Calculated properties

When In2PAs (P-4m2) is calculated with r2SCAN, the c33 is 89.95 GPa, the c44 is 41.75 GPa, the Voigt-Reuss-Hill Poisson ratio ν_VRH is 0.286, the Vickers hardness (empirical model) is 4.757 GPa, the longitudinal sound speed in the polycrystalline material is 4.518 km/s and the transverse sound velocity vt of the polycrystalline aggregate is 2.475 km/s. We ran PBEsol on HfVTi2O8 (Cmm2) and found that its length of lattice vector a is 6.527 Å, its lattice constant b is 6.593 Å, its lattice constant c is 6.011 Å, its mass density is 5.818 g/cm^3, its average nearest-neighbor distance is 1.947 Å and its shortest Hf nearest-neighbour distance is 2.059 Å. When LaMn2Ge2 (I4/mmm) is calculated with PBEsol, the net spin moment is 0.77 μ_B/atom. As measured, it has a saturation moment per atom of 0.62 μB (single crystal, 0 K, magnetization). When ScGaAl4N6 (Cm) is calculated with PBE, the mass density is 3.710 g/cm^3, the average nearest-neighbor distance is 1.919 Å, the length of lattice vector a is 16.75 Å, the lattice constant b is 3.204 Å, the lattice constant c is 5.116 Å and the β (conventional cell) is 90.22 °. We ran PBEsol on In4SeS3 (Pm) and found that its direction-averaged hole mass mh (harmonic mean) is 0.314 m_0, its polycrystalline shear modulus in the Voigt-Reuss-Hill approximation is 19.98 GPa, its VRH-averaged elastic modulus E is 49.77 GPa, its Voigt-Reuss-Hill Poisson ratio ν_VRH is 0.245 and its longitudinal sound speed in the polycrystalline material is 3.268 km/s. We ran PBE on ZrTa4C5 (R-3m) ((0001) biaxial strain, ε = -2%) and found that its length of lattice vector a is 3.131 Å, its lattice constant c is 39.73 Å, its mass density is 12.92 g/cm^3, its average nearest-neighbor distance is 2.229 Å, its shortest Zr nearest-neighbour distance is 2.306 Å and its first-shell Zr bond distance (max.) is 2.306 Å. When wurtzite ZnSe (P63mc) is calculated with Stillinger-Weber (force field), the V/N is 22.8 Å³/atom. Experimentally, ZnSe (P63mc) has a volume of 22.39 Å³/atom (diffraction). We ran PET-OMAD-S (machine-learned potential) on Sc2SeTe2 (P-6m2) ((0001) biaxial strain, ε = -1%) and found that its V/N is 28.9 Å³/atom. When K2Ni2Si2O7 (P-31m) is calculated with PBE+U, the net spin moment is 0.00 μ_B/atom. We ran HSE06@PBE on LuTaO4 (P-4m2) (under an applied pressure of 10 GPa) and found that its calculated min. direct gap is 5.034 eV. We ran PET-OMat-S (machine-learned potential) on Mn2OS (P-4m2) (remark: without LO-TO splitting) and found that its highest-frequency Γ mode without LO–TO splitting is 366 1/cm. When alpha-SnSe (Pnma) is calculated with rev-vdW-DF2, the electron effective mass m* is 0.14 m_0.